Computed values

Experimentally, unstrained Ni2SiO4 (Fd-3m) has a volume of 9.30 Å³/atom (296 K, diffraction).
Q: What does rigid-ion Morse (force field) give for nickel(II) orthosilicate (Ni2SiO4) in Fd-3m ((111)-plane biaxial strain: +2.4%)?
A: The volume is 9.8 Å³ per atom.

Q: What does r2SCAN give for O9 Te1 W2 in P4/mmm?
A: The lattice constant a is 3.791 Å, the lattice constant c is 11.36 Å, the density is 6.504 g/cm³, the mean distance to the nearest neighbour is 1.892 Å, the shortest distance from Te to its first shell of neighbours is 1.879 Å and the longest distance from Te to its first shell of neighbours is 1.896 Å.